DFT results

compound	symmetry	case	functional	remark	result	experiment
C$_6$HBr$_2$N$_3$O$_6$	C2	at 4.5 GPa	r2SCAN+D3(BJ)	-	calculated smallest direct gap 2.382 eV	-
C$_{14}$H$_{30}$Cl$_2$N$_4$O$_8$	P1	at 1 GPa	HSE06+D3(BJ)	-	calculated smallest direct gap 6.242 eV	-
CrCu$_3$	Pmmn	-1% biaxial strain in the (001) plane	DFT (r2SCAN)	-	density of states within about 0.2 eV of the Fermi level 0.440 states/eV per atom; largest spin moment on one atom 3.599 μB	-
Co$_3$Ni$_4$Pd	Cm	-	EAM (force field)	without LO-TO splitting	top optical phonon 305 cm-1	-
Cd$_2$HgS$_3$	P3m1	-	hybrid DFT (HSE06)	-	calculated smallest direct gap 1.053 eV	-
Pb$_2$S$_3$Sn$_4$Te$_3$	Pm	-	hybrid DFT (HSE06)	doubtful: it includes the strain energy of another functional's geometry	energy of formation -0.33 eV/atom	-
FeMn	P6mm	-	EV93	-	density of states within about 0.2 eV of the Fermi level 1.031 states/eV per atom; spin polarisation near the Fermi level -25.63 %; largest spin moment on one atom 3.522 μB	-
ZnSiSbAs	I212121	-	hybrid DFT (HSE06)	-	calculated band gap 1.06 eV	-
Au$_2$Ga$_2$Ni$_3$	C2/m	on the lattice of Pd3Au2Ga2	PBEsol+DMFT	-	calculated band gap 0.00 eV	-
Lu$_3$NbO$_7$	Pnma	-	DFT (PBEsol)	-	energy of formation -3.35 eV/atom	-
Cl$_2$HY	P6$_3$/mmc	-0.5% uniaxial strain along [1-100]	DFT (LDA)	-	calculated smallest direct gap 3.872 eV	-
HfO$_3$	Cmcm	+0.5% biaxial strain in the (010) plane	HSE06+D3(BJ)	-	calculated smallest direct gap 5.532 eV; median energy of the optical transitions 11.92 eV	-
Ta4Pd	I4/m	-	MGGAC	-	density of states within about 0.2 eV of the Fermi level 0.813 states/eV per atom	-
Fe$_2$Pd$_7$Pt$_3$	C2/m	-	optB86b-vdW	-	net moment 0.77 μB/atom	-
MnN$_2$Pd	I-42d	-1.2% uniaxial strain along [100]	DFT (PBEsol)	-	volume 10.8 Å³/atom	-
K3SbO4	P-43n	on the lattice of Ag3SbO4	hybrid DFT (HSE06)	-	calculated band gap 5.03 eV	-
C$_3$HfNb$_3$Si	R3m	-	hybrid DFT (HSE06)	-	calculated band gap 0.00 eV	-
CuPTe3	#36	-	DFT (PBEsol)	-	energy of formation 0.12 eV/atom	-
ReSSe$_3$Sn	Pm	-	rVV10	-	net moment 0.17 μB/atom	-
Au$_3$Fe$_2$Ge	P6$_3$/mmc	-	PBEsol+SOC	-	net moment 1.01 μB/atom	-
GaInS$_2$	P3m1	on the lattice of InGaSe2	HSEsol	-	calculated band gap 1.35 eV	-
CFI$_3$	Pnma	at 4.5 GPa	PBEsol+D3(BJ)	-	hole mass (harmonic mean over directions) 0.859 m_e	-
CsHg2P	I41/amd	-	SOGGA11	doubtful: it includes the strain energy of another functional's geometry	energy of formation 0.05 eV/atom	-
Au$_2$IrSc$_4$Zn	R-3m	on the lattice of Sc4IrCu2Zn	DFT (r2SCAN)	-	mean distance to the nearest neighbour 2.763 Å; mean distance from the Au site to its 14 nearest neighbours 3.011 Å	-
NpSi$_2$ (neptunium disilicide)	C2/c	+4.5% biaxial strain in the (001) plane	DFT (LDA)	doubtful: the result may have an error that comes from the set-up or the analysis	largest spin moment on one atom 3.409 μB	-
As$_2$PdY	P4/nmm	-	HISS	-	calculated band gap 0.00 eV	-
C$_4$S$_6$	P2$_1$/c	-	r2SCAN+D4	-	calculated smallest direct gap 1.730 eV	-
CClLaN$_2$	P2$_1$/m	-2.4% biaxial strain in the (001) plane	DFT (PBEsol)	-	lattice constant a 5.181 Å; lattice constant b 3.889 Å; lattice constant c 7.629 Å; density 4.714 g/cm³; mean distance to the nearest neighbour 1.831 Å; shortest distance from Cl to its first shell of neighbours 3.005 Å	CClLaN2 (P21/m): a = 5.33, b = 4.03, c = 7.545 Å (single crystal, 293 K, single-crystal X-ray diffraction, on the paper's own axes)
Cs$_4$Mg$_2$SiSn	Amm2	-	DFT (r2SCAN)	-	bulk modulus 12 GPa	-
Al$_3$In$_2$Sb$_7$Tl$_2$	R3m	-	DFT (r2SCAN)	-	energy of formation -0.13 eV/atom	-
MnFeSe2	P-4m2	-	rev-vdW-DF2	-	net moment 0.74 μB/atom	-
FeRuPtAu5	Pmm2	-	SOGGA	-	volume 15.5 Å³/atom	-